DFT results

wurtzite LiF (P63mc), Cl substituting for F, 1 in 18 / r²SCAN / calculated max. energy gap near EF 7.538 eV / calculated energy separation between the highest filled and lowest empty states 7.538 eV [lab value: undoped LiF (NaCl structure, Fm-3m): band gap = 13.6 eV]
GeSi2N4 (Pm), Sb_Si (site 3 of 4), 12.5% Sb doping / HSE06 / calculated max. energy gap near EF 2.653 eV / calculated energy separation between the highest filled and lowest empty states 0.000 eV
MoSeTe (P-6m2) / HSE06@PBE / calculated max. energy gap near EF 0.953 eV / calculated energy separation between the highest filled and lowest empty states 0.953 eV
Si3Ge3N8 (R3), neutral v_N (next to 3 Ge), 28-atom host supercell / HSE06 (remark: doubtful) / calculated max. energy gap near EF 1.851 eV
Hf3N4 (I-43d), neutral Cu interstitial, 28-atom cell / r²SCAN / calculated max. energy gap near EF 1.980 eV / calculated energy separation between the highest filled and lowest empty states 0.000 eV [lab value: undoped Hf3N4 (cubic (c-Hf3N4), I-43d): band gap = 1.8 eV]
In3GaAl2N6 (P3m1) / HSEsol / calculated max. energy gap near EF 1.355 eV / calculated energy separation between the highest filled and lowest empty states 1.355 eV
O3-NaRhO2 (R-3m), Ca_Na, 25% Ca doping / LDA (VWN) / calculated max. energy gap near EF 1.068 eV / calculated energy separation between the highest filled and lowest empty states 0.000 eV [lab value: undoped NaRhO2 (R-3m): band gap = 1.8 eV (298 K, UV-vis diffuse reflectance)]
wurtzite AlP (P63mc), Pb_Al, 1/18 substitution / HSE06 / calculated max. energy gap near EF 1.063 eV / calculated energy separation between the highest filled and lowest empty states 0.208 eV / maximum local spin moment 0.128 μ_B [lab value: undoped AlP (F-43m): band gap = 2.45 eV (300 K)]
Zn4S3Se (P3m1) / PBE0 / calculated max. energy gap near EF 3.521 eV / calculated energy separation between the highest filled and lowest empty states 3.521 eV
2H-CuInO2 (P63/mmc), neutral v_In, 32-atom host supercell / PBEsol / calculated max. energy gap near EF 0.238 eV / calculated energy separation between the highest filled and lowest empty states 0.000 eV
orthorhombic MgGeN2 (Pna21), In substituting for Mg, 1 in 8 / PBE / calculated max. energy gap near EF 2.584 eV / calculated energy separation between the highest filled and lowest empty states 0.000 eV [lab value: MgGeN2 (Pna21): band gap = 4.28 eV (film, optical transmittance)]
W4SSe7 (P3m1), neutral S_Se (site 6 of 7), 36-atom host supercell / SCAN / calculated max. energy gap near EF 0.895 eV / calculated energy separation between the highest filled and lowest empty states 0.895 eV